Calculated properties

crystal & symmetry & case & method & remark & highest zone-center phonon frequency [cm-1] & experiment \\
\hline
In$_3$Al$_4$P$_4$As$_3$ & R3m, No. 160 & at 3 gigapascals & PBEsol & without LO-TO splitting & 462 & - \\
HfNi$_4$ & I4/m, No. 87 & using the TaNi$_4$ cell parameters & MACE-MPA-0 (machine-learned potential) & without LO-TO splitting & 211 & - \\
TaWMoRu & F$\bar{4}$3m, No. 216 & - & PET-OMAD-S (machine-learned potential) & without LO-TO splitting & 234 & - \\
LaNi$_4$Zn$_2$ & I4/mmm, No. 139 & - & PET-OMat-S (machine-learned potential) & without LO-TO splitting & 254 & - \\
gahnite (ZnAl$_2$O$_4$) & - & -0.75% axial strain in the [110] direction & PET-OMAD-S (machine-learned potential) & without LO-TO splitting & 749 & unstrained ZnAl2O4 (Fd-3m): highest zone-centre phonon = 758 cm⁻¹ (single crystal, Raman) \\
Ga$_5$Sb$_3$Se$_3$ & Pmm2, No. 25 & - & PBEsol & without LO-TO splitting & 269 & - \\
ScAgO2 & P63/mmc & - & PBEsol & without LO-TO splitting & 672 & - \\
Mg2PtAg & P4/mmm & - & PET-OMAD-S (machine-learned potential) & without LO-TO splitting & 283 & - \\
L10 NiFe & P4/mmm, No. 123 & under +3.6% shear between [001] and [100] & HSE06 & without LO-TO splitting & 263 & - \\
InScCu4 & F-43m & - & HSE06 & without LO-TO splitting & 293 & - \\
Ga$_6$P$_2$AsSb$_3$ & P3m1, No. 156 & +2.4% axial strain in the [0001] direction & PBEsol & without LO-TO splitting & 337 & - \\
3R-NbSe2 & R3m & - & optB88-vdW & without LO-TO splitting & 268 & - \\